Calculated properties

Formula & Symmetry & System & Functional & Remark & Result & expt. \\
\hline
RbKNaRhH$_6$ & P3m1 & - & GGA-PBEsol & without LO-TO splitting & highest zone-center phonon 1840 cm⁻¹ & - \\
ordered Mg$_{0.5}$Cd$_{0.5}$S$_{0.5}$Se$_{0.5}$ & P3m1 & -1.5% biaxial strain parallel to (0001) & GGA-PBEsol & - & volume 24.9 Å³ per atom & - \\
hafnium tantalum carbide Hf$_2$TaC$_2$ & R$\bar{3}$m & - & r2SCAN-L & - & volume 14.1 Å³ per atom & - \\
Ga$_4$AlBSb$_6$ & P3m1 & - & r²SCAN & - & density 5.335 g/cm³; mean distance to the nearest neighbour 2.560 Å; lattice constant a 4.248 Å; lattice constant c 20.86 Å; mean distance from the Sb site to its first shell of neighbours 2.602 Å & - \\
LuSbO$_4$ & P2/c & - & r²SCAN & - & formation energy -2.64 eV per atom & - \\
MgGaAlSeS$_2$Te & P1 & -0.8% biaxial strain parallel to (001) & GGA-PBEsol & without LO-TO splitting & highest zone-center phonon 426 cm⁻¹ & - \\
Ge$_5$Si & P3m1 & -0.8% uniaxial strain parallel to [0001] & GGA-PBEsol & - & volume 22.1 Å³ per atom & - \\
Li$_2$YO$_6$I & R$\bar{3}$ & at 8 GPa & r²SCAN & - & lowest optical phonon at the zone centre (negative if imaginary) 168.6 cm⁻¹; mean electronic relative permittivity 3.410; long-wavelength refractive index (mean over directions) 1.847; birefringence (extraordinary less ordinary index) 0.026 & - \\
Hf$_3$Bi$_2$ intermetallic & R$\bar{3}$m & - & r2SCAN+rVV10 & - & theoretical band gap 0.00 eV & - \\
NaCu$_2$PSeS$_3$ & Cm & - & GGA-PBEsol & doubtful & hole mass (harmonic mean over directions) 0.684 m_e & - \\
MnFe intermetallic & P4/mmm & - & PET-OMAD-S (machine-learned potential) & - & volume 10.1 Å³ per atom & - \\
ordered SnS$_{1.5}$Te$_{0.25}$Se$_{0.25}$ & P3m1 & - & rVV10 & - & theoretical band gap 0.55 eV & - \\
ReB3 & R-3m & - & HSE & - & density of states within about 0.2 eV of the Fermi level 0.250 states/eV per atom & - \\
ottemannite (tin sesquisulfide) & - & - & r²SCAN & - & volume 24.9 Å³ per atom & volume 23.28 Å³/atom (diffraction) \\
Mg$_3$Hf$_3$NiPd$_5$ intermetallic & Cmm2 & at 8 GPa & TPSS & - & density of states within about 0.4 eV of the Fermi level 0.619 states/eV per atom & - \\
molybdenum phosphide (MoP) & Fm$\bar{3}$m & - & r²SCAN & - & volume 15.1 Å³ per atom & MoP (P-6m2): volume 14.35 Å³/atom (diffraction) \\
Zn2SSe & P3m1 & -0.5% biaxial strain in the (0001) plane & HSE & - & theoretical smallest direct gap 2.685 eV & - \\
TlK$_4$CuO$_2$S & P4/mmm & - & GGA-PBEsol & without LO-TO splitting & highest zone-center phonon 613 cm⁻¹ & - \\
TiAu4 & I4/m & - & GGA-PBEsol & - & formation energy -0.33 eV per atom & - \\
thortveitite (scandium disilicate) & - & +1% uniaxial strain parallel to [001] & optB86b-vdW & - & energy relative to the unstrained cell 0.536 meV/atom; uniaxial stress, positive in tension 1.660 GPa & - \\
B2AsN & P-4m2 & at 8 GPa & SG4 & - & lowest optical phonon at the zone centre (negative if imaginary) 291.0 cm⁻¹ & - \\
Nb3V3C2N4 & P3m1 & - & HSE & - & formation energy -0.88 eV per atom & - \\
MoPt$_3$ intermetallic & P4/mmm & - & r²SCAN & - & elastic constant C13 206.7 GPa; elastic constant C33 412.3 GPa; elastic constant C44 101.8 GPa; Poisson's ratio (Hill average) 0.326; longitudinal speed of sound in a polycrystal 4.777 km/s; transverse speed of sound in a polycrystal 2.429 km/s & - \\
Ga2B4As3Sb3 & P3m1 & +2% biaxial strain in the (0001) plane & HSE & - & theoretical band gap 0.70 eV & - \\
cadmium zirconium oxide Cd$_2$ZrO$_4$ & Imma & lattice parameters set to Mg$_2$ZrO$_4$ values & r2SCAN+D3(BJ) & without LO-TO splitting & highest zone-center phonon 809 cm⁻¹ & - \\
ordered Sc$_3$Si$_{0.5}$Ge$_{0.5}$C & Fm$\bar{3}$m & +1.6% biaxial strain parallel to (001) & GGA-PBEsol & - & density of states within about 0.2 eV of the Fermi level 0.475 states/eV per atom; energy relative to the unstrained cell 7.657 meV/atom; mean in-plane stress, positive in tension 4.356 GPa & - \\
CoPdPt$_2$Ni$_4$Ge$_2$Si$_2$ & I4mm & - & MACE-MPA-0 (machine-learned potential) & - & shear modulus (Hill average) 36.33 GPa; Young's modulus (Hill average) 101.9 GPa; highest zone-centre vibration of the computed cell 399.0 cm⁻¹; energy of mixing from PdPtNi2GeSi and CoPtNi2GeSi in the P4mm structure 5.394 meV/atom; Poisson's ratio (Hill average) 0.402; longitudinal speed of sound in a polycrystal 4.576 km/s & - \\
Bi6S2Se2Te5 & C2/m & - & PET-MAD-S 1.6+D3(BJ) (machine-learned potential) & - & formation energy -0.36 eV per atom & - \\
magnesium indium lead chloride MgIn$_2$PbCl$_6$ & R3 & - & PET-MAD-S 1.6 (machine-learned potential) & - & formation energy -1.42 eV per atom & - \\
In$_4$Al$_4$NAs$_7$ & R3m & at 2 GPa & HISS & - & theoretical band gap 0.37 eV & - \\
Ti$_3$Co$_4$Zn intermetallic & R$\bar{3}$m & - & GGA-PBEsol & - & transverse speed of sound in a polycrystal 3.091 km/s; elastic Debye temperature 447.6 K & - \\
Cs2AgBiBr6 & Fm-3m & +1.5% biaxial strain in the (001) plane & r²SCAN & - & volume 37.1 Å³ per atom & - \\